SCAN predicts that Cd3MgS2Se2 (P3m1) has a conduction-band effective mass of 0.16 m_0.
GGA-PBE gives In2GaAlN4 (P3m1) ((11-20) biaxial strain, ε = +0.5%) a computed minimum direct band gap of 0.469 eV.
optB88-vdW predicts that Ni3IrGe2Si2 (I4mm) (uniaxial [110] strain of -3%, laterally clamped) has an electronic density of states near the Fermi level (within about 0.2 eV) of 0.218 states/eV per atom.
GGA-PBEsol predicts that Nb5C6 (P63/mcm) has an electronic density of states near the Fermi level (within about 0.4 eV) of 0.326 states/eV per atom.
GGA-PBEsol predicts that TaNb3As2Sb2 (Cm) has an average of the 6 shortest interatomic distances from the Sb site of 2.788 Å.
r²SCAN predicts that Mg2PbGeO4 (Cm) (remark: doubtful) has an orientationally averaged effective hole mass (harmonic average) of 1.506 m_0.
GGA-PBE gives MgZn3O4 (P3m1) ((10-10) biaxial strain, ε = -1.5%) a conduction-band effective mass of 0.21 m_0.
MACE-MPA-0+D3(BJ) (machine-learned potential) gives BiSb3Se4Te2 (Pm) ((001) biaxial strain, ε = +3%) a volume per atom of 29.1 Å³ per atom.
GGA-PBE gives Co2PtNi (Cmmm) (remark: doubtful: it includes the strain energy of another functional's geometry) a ΔEf of 0.00 eV per atom.
GGA-PBE predicts that NiAs-type MoN (P63/mmc) (+1% uniaxial strain along [1-100]) has a computed VBM–CBM gap of 0.00 eV. In experiments on unstrained MoN (P63mc), the band gap is 0 eV (a metal, no gap).
r²SCAN gives an atomically thin sheet of Bi2Te3 (bismuth telluride) a VBM depth below vacuum of 5.66 eV.
GGA-PBE gives CsCl-type cesium iodide (remark: without LO-TO splitting) a highest Γ-point phonon frequency of 46 cm⁻¹. In experiments on it, the highest zone-centre phonon is 63.71 cm⁻¹ (measured phonon dispersion).